Q: What does PET-OMAD-S (machine-learned potential) give for scandium tantalum cadmium arsenide (ScTaCd$_2$As$_2$) [F222]?
A: The bulk elastic modulus is 108 GPa.

Q: What does SevenNet-l3i5 (machine-learned potential) give for cadmium mercury fluoride (Cd$_2$HgF$_6$) [Immm]?
A: The bulk elastic modulus is 92 GPa.

In experiments on NbP (I41md), the bulk modulus is 207 GPa (synchrotron XRD in a diamond anvil cell).
Q: What does PET-OMat-S (machine-learned potential) give for NbP [I41md]?
A: The bulk elastic modulus is 180 GPa.

Task: estimate the PET-MAD-S 1.6 (machine-learned potential) result for ordered Hf$_{0.25}$Zr$_{0.75}$N [P4/mmm].
Answer: bulk elastic modulus 212 GPa

Q: What does PET-OMat-S+D3(BJ) (machine-learned potential) give for ordered In$_{0.25}$Ga$_{0.75}$P [P-4m2]?
A: The bulk elastic modulus is 76 GPa.

Experimentally, Mg2Ge (Fm-3m) has a bulk modulus of 54.6 GPa (single crystal, from measured single-crystal elastic constants).
Q: What does MS2 give for antifluorite Mg$_2$Ge?
A: The bulk elastic modulus is 55 GPa.

Task: estimate the DFT (PBEsol) result for Y2ScInN4 [R3m].
Answer: bulk elastic modulus 180 GPa

Task: estimate the DFT (r2SCAN) result for yttrium gallium nitride (Y$_3$GaN$_4$) [R-3m].
Answer: bulk elastic modulus 176 GPa

Task: estimate the PET-MAD-S 1.6 (machine-learned potential) result for tantalum hafnium carbide (TaHf$_2$C$_3$) [P-3m1].
Answer: bulk elastic modulus 234 GPa

Q: What does PET-OMAD-S (machine-learned potential) give for α-W2C [P-3m1]?
A: The bulk elastic modulus is 310 GPa.

Task: estimate the DFT (PBEsol) result for scandium aluminum antimonide (ScAlSb$_2$) [P4/mmm].
Answer: bulk elastic modulus 67 GPa

Q: What does DFT (PBE) give for ordered K$_{0.5}$Rb$_{0.5}$H [P4/mmm]?
A: The bulk elastic modulus is 14 GPa.

Task: estimate the vdW-DF result for chalcopyrite MgGeAs$_2$.
Answer: bulk elastic modulus 44 GPa

Q: What does DFT (PBE) give for MgGeN$_2$ [P3m1]?
A: The bulk elastic modulus is 128 GPa.

Q: What does DFT (LDA) give for Pb2ScTaO6 [P4/mmm]?
A: The bulk elastic modulus is 190 GPa.

Task: estimate the PET-OMat-S (machine-learned potential) result for scandium bismuth iron oxide (ScBi$_2$FeO$_6$) [R3].
Answer: bulk elastic modulus 103 GPa

Task: estimate the PET-MAD-S 1.6 (machine-learned potential) result for CaSrPCl [P4/mmm].
Answer: bulk elastic modulus 44 GPa

Experiment gives NbC (Fm-3m) a bulk modulus of 300 GPa (ultrasonic).
Q: What does DFT (PBEsol) give for niobium carbide (NbC) [F-43m]?
A: The bulk elastic modulus is 218 GPa.

Q: What does PET-MAD-S 1.6 (machine-learned potential) give for GeCuPF [P4/mmm]?
A: The bulk elastic modulus is 89 GPa.

Task: estimate the DFT (LDA) result for PtSeTe [P3m1].
Answer: bulk elastic modulus 79 GPa

Q: What does optB88-vdW give for SiSSe [P3m1] (lattice fixed to that of GeSSe)?
A: The bulk elastic modulus is 27 GPa.

Task: estimate the SevenNet-0 (machine-learned potential) result for AuAlO2 [R-3m].
Answer: bulk elastic modulus 178 GPa

Q: What does GFN1-xTB (tight binding) give for ordered AlP$_{0.5}$As$_{0.5}$ [F-43m]?
A: The bulk elastic modulus is 69 GPa.

Task: estimate the DFT (PBEsol) result for CuAu-ordered GaP$_{0.5}$As$_{0.5}$.
Answer: bulk elastic modulus 79 GPa